Simulation summary

formula; functional; polycrystalline shear modulus G [GPa]; tensile modulus (isotropic) [GPa]; isotropic transverse contraction ratio; elastic modulus C11 [GPa]; elastic modulus C12 [GPa]; elastic modulus C13 [GPa]; experimental value
ceria (ceric oxide); PBE+D3; 74.7; 197; 0.319; 342; 100; 100; shear modulus 82.7 GPa (cubic fluorite, ceramic, ultrasonic shear sound speed and XRD density), Young's modulus 200 GPa (ceramic, 297 K), Poisson's ratio 0.311 (cubic), C11 403 GPa (fluorite, single crystal, 298 K), C12 105 GPa (Brillouin scattering)
orthorhombic perovskite NaOsO3; r2SCANh; 104; 259; 0.250; 310; 77.3; 153; -